Calculated properties

compound	symmetry	system	functional	remark	result	observed
aluminium	-	(110) face	the study of adsorption in HSE06 (starting from r2SCAN's structures)	-	HSE06-calculated chlorine adsorption energy ΔE_Cl -1.671 eV	-
NiAs-type nickel bismuthide	-	-	r2SCAN+rVV10	-	magnetization M 0.00 μ_B/atom	-
In3GaP4	P-43m	Ag on In's site	r2SCAN, against HSE06's band edges	-	acceptor transition level relative to the valence band maximum 0.40 eV; deepest defect level measured from the nearest band edge 0.68 eV	-
C40 niobium disilicide	-	P at an interstitial site	r2SCAN	sensitive to the k-mesh	single-atom phosphorus binding energy in the host -2.93 eV	-
AgMg2Nd	Fm-3m	(310) face	r2SCAN	-	work function φ 3.20 eV	-
GdBaCl5	C2/c	-	HSE06	-	calculated E_gap 5.25 eV	-
Fe6Ge2Si	P-62m	-	r2SCAN	-	modulus of elasticity in shear 68 GPa; Young's modulus of elasticity 180 GPa	-
Be7AgMg8Si16P32	I-4	-	r2SCAN	the magnetic order is undecided	magnetization M 0.01 μ_B/atom	-
Zr4Sc28BeN32	P-43m	spin-restricted	r2SCAN	-	density 4.65 g/cm³; cohesion energy 6.57 eV per atom; DOS at E_F 0.133 per eV per atom	-
XeF7I	I4/m	(100) face	r2SCAN+rVV10	-	surface energy σ 0.19 J m⁻²	-
orthorhombic TiNiSi	Pnma	(112) surface, no spin	r2SCAN	-	surface energy σ 2.37 J m⁻²	-
YLiSiO4	Pnma	-	an estimate of Ce³⁺'s light (PBEsol ΔSCF and a learned potential's force constants)	-	estimated Stokes shift for trivalent cerium 0.20 eV; estimated FWHM of each of the two Ce³⁺ emission bands at 300 K 191 meV	-
GaPdNi	Pnma	-	r2SCAN+rVV10	-	density 10.03 g/cm³; energy above the lowest-energy combination of other phases 45 meV per atom; cohesion energy 4.58 eV per atom; DOS at E_F 0.50 per eV per atom	-
o-Cu5CsS3	-	-	r2SCAN	-	modulus of elasticity in shear 17 GPa; Young's modulus of elasticity 44 GPa	-
Ca3BN3	P4/mmm	-	TASK	-	calculated min. direct gap minus E_g (TASK mGGA) 0.04 eV	-
NbCaN2	R-3m	(10-14) face	RPBE	on (10−14), N next to Ca, H to Ca and N	E_a(NH3(g) dissociative adsorption, RPBE) 0.15 eV; RPBE activation energy for NH3* dissociation 0.53 eV; RPBE transition-state energy for NH3 dissociation 0.151 eV	-
Er2Ra3O5Cl2	I4/mmm	-	HSE06	4f levels left out	calculated E_gap 5.25 eV	-
ScAsTe	Pnma	(101) face	r2SCAN	-	surface energy σ 0.52 J m⁻²	-
MnLi2Br6	R-3	-	r2SCAN+rVV10	-	interlayer sliding barrier 1.32 meV/Å²	-
SrLaO4	Cm	-	r2SCAN+rVV10	-	formation enthalpy -2.58 eV per atom	-
Rh2CaO4	Pnma	(100) face	r2SCAN+rVV10	-	surface energy σ 1.73 J m⁻²	-
Zn2LaPN4	I-42m	-	r2SCAN	-	mean atomic volume 11.9 Å^3/atom	-
Zn3AgSc4	R-3m	(11-20) face	r2SCAN	-	surface energy σ 1.39 J m⁻²	-
ZrCoBi	F-43m	-	r2SCANh	-	calculated E_gap 1.57 eV	-
Zr4SiC2	P63/mmc	-	r2SCAN	-	mean atomic volume 16.7 Å^3/atom	-
W5MnB18	P3m1	-	LDA	-	mean atomic volume 8.7 Å^3/atom	-
NbZr4N4	I4/m	-	r2SCAN	-	modulus of elasticity in shear 139 GPa; Young's modulus of elasticity 349 GPa	-
rock-salt barium monotelluride	-	spin-restricted	r2SCAN	-	formation enthalpy -2.12 eV per atom	BaTe (Fm-3m): formation enthalpy -269.6 kJ/mol
Sn5Pd5Nd3	C2/m	(20-1) face	r2SCAN	perhaps lowered by a distortion	surface energy σ 0.95 J m⁻²	-
CuYSb2	P4/nmm	(101) face	r2SCAN	-	work function φ 4.54 eV	-
La3Ni3Si	C2/m	-	r2SCAN	-	compression modulus 54 GPa	-
Zr9O2N4	P-3c1	(11-23) surface	r2SCAN	-	adsorption energy E_ads of H at the r2SCAN level -1.30 eV	-